DFT results

[rVV10] TiTe2 (P6_3mc): lowest optical-branch frequency at the BZ center (negative for an imaginary mode) = 20.22 cm⁻¹
[r²SCAN] Li2ScTlS2Se2 (P1), uniaxial [010] strain of -2.25%, laterally clamped: elastic strain energy = 1.710 meV per atom, longitudinal stress in uniaxial tension (+) or compression (−) = -0.982 GPa
[SevenNet-0+D3(BJ) (machine-learned potential)] Al2Sn4O11 (P-1): bulk modulus = 131 GPa
[MN15-L] InAl2NP2 (P3m1): mh* (harmonic average over directions) = 0.326 m₀
[r²SCAN] BaSeBr (Immm), uniaxially strained by -1.5% along [010]: elastic strain energy = 0.591 meV per atom, longitudinal stress in uniaxial tension (+) or compression (−) = -0.350 GPa
[PET-OMat-S (machine-learned potential)] InGa2Al3As6 (P3m1) (remark: without LO-TO splitting): maximum zone-center phonon frequency (no LO-TO splitting) = 360 cm⁻¹
[HLE17] gurimite (Ba3V2O8): computed band-gap energy = 3.77 eV; vs expt.: band gap 3.8 eV (powder, diffuse reflectance)
[r²SCAN] Sc3InN4 (Cmmm), +1.5% biaxial strain parallel to (001): distance from nitrogen to the furthest atom in its first coordination sphere = 2.377 Å, lattice strain Δd/d0 of the (001) planes = -0.685 %
[PET-OMat-S (machine-learned potential)] AgSn3 (R-3m): single-crystal elastic constant C11 = 77.90 GPa, single-crystal elastic constant C12 = 44.49 GPa, single-crystal elastic constant C13 = 42.08 GPa, single-crystal elastic constant C33 = 66.58 GPa, single-crystal elastic constant C44 = 25.29 GPa
[r2SCANh] RbCdLaF6 (P312): computed Eg (direct) = 6.793 eV
[r²SCAN] SrSnC (P4/nmm) (remark: doubtful): intrinsic resistivity at 300 K = 42.1 μΩ-cm
[GGA-PBEsol] cubic perovskite CsYbCl3 (Pm-3m): ρ_calc = 4.620 g cm⁻³
[r²SCAN] CaCo2Si2 (I4/mmm), -2.4% biaxial strain parallel to (001): lowest optical-branch frequency at the BZ center (negative for an imaginary mode) = 223.4 cm⁻¹
[PBEsol+SOC] InSc (P4/mmm) (remark: doubtful): average vF = 2.860 10⁵ m/s
[PBEsol+DMFT] CuAu-I-type MnPt: largest paramagnetic-state d-shell local moment at long times = 3.938 μB, largest instantaneous d-shell magnetic moment = 4.042 μB
[GGA-PBEsol] KGaC2O6 (R-3), at the lattice parameters of KAlC2O6: static dielectric constant ε0 = 6.9
[HSE03] Ca3GeO (Imma): computed band-gap energy = 0.49 eV; vs expt.: optical gap 0.8 eV (from a Tauc plot for a direct gap, at room temperature, by diffuse reflectance, on a pressed powder)
[HSE] LaZr3N4 (Pm-3m) (remark: doubtful: it includes the strain energy of another functional's geometry): ΔHf = -1.47 eV per atom
[HSE] ZrFe4Au (F-43m): ΔHf = -0.13 eV per atom
[DFT-LDA] Li2NaTaS4 (P-42m), +4.5% biaxial strain parallel to (001): volume = 31.9 Å³ per atom
[GGA-PBEsol] Al4P3Sb (R3m): lowest optical-branch frequency at the BZ center (negative for an imaginary mode) = 51.88 cm⁻¹, lattice thermal conductivity at room temperature, averaged over x, y and z = 23.04 W/(m K), κ_lat ⊥ c at room temperature = 30.14 W/(m K), average lattice thermal conductivity of the isotopically pure crystal at room temperature = 23.23 W/(m K)
[AM05] RbLiMoO4 (I-4): bulk modulus = 20 GPa
[PET-OMAD-S (machine-learned potential)] chalcopyrite CuGaSe2 (I-42d), P = 0.5 GPa: volume = 21.3 Å³ per atom; vs expt.: CuGaSe2 (I-42d) at ambient pressure: volume 21.76 Å³/atom (293 K, diffraction)
[PET-OMat-S (machine-learned potential)] HfRhCuSi2 (I-4m2): single-crystal elastic constant C44 = 75.16 GPa, Poisson's ratio (Voigt–Reuss–Hill average) = 0.339, polycrystalline longitudinal sound velocity = 5.271 km s⁻¹, polycrystalline shear wave velocity = 2.600 km s⁻¹, Debye temperature from elastic wave velocities = 354.6 K
[rSCAN] MoAl (Cmmm): density of states within about 0.2 eV of the Fermi energy = 0.540 states/eV per atom, average vF = 6.913 10⁵ m/s
[HSE] Pt2SiGe (Pmc2_1): bulk modulus = 176 GPa
[MACE-MPA-0 (machine-learned potential)] Ta2WSiC4 (P3m1), +1.6% biaxial strain in (0001), no Poisson relaxation: lowest optical-branch frequency at the BZ center (negative for an imaginary mode) = 48.37 cm⁻¹
[MACE-MPA-0+D3(BJ) (machine-learned potential)] Ga2Al2TeSe5 (Cm): bulk modulus = 38 GPa
[evGW@r2SCAN] As4Se3Te3 (Cm), -3% biaxial strain in the (100) plane, other dimensions held: computed Eg (direct) = 0.667 eV
[HSE] beta-HfMo2O8 (C2/c), +2% biaxial strain in (001), no Poisson relaxation: computed Eg (direct) = 4.492 eV, elastic strain energy = 7.999 meV per atom, mean in-plane stress σ∥ (positive = tensile) = 4.708 GPa
[rVV10] GaSb3SeTe5 (Pm): lowest optical-branch frequency at the BZ center (negative for an imaginary mode) = 22.75 cm⁻¹
[SevenNet-l3i5 (machine-learned potential)] La3Zn2Si (P4/mmm): Hill-averaged shear modulus GH = 18.42 GPa, Young's modulus (Voigt–Reuss–Hill average) = 49.52 GPa, single-crystal elastic constant C11 = 63.20 GPa, single-crystal elastic constant C12 = 46.92 GPa, single-crystal elastic constant C13 = 48.26 GPa, single-crystal elastic constant C33 = 63.64 GPa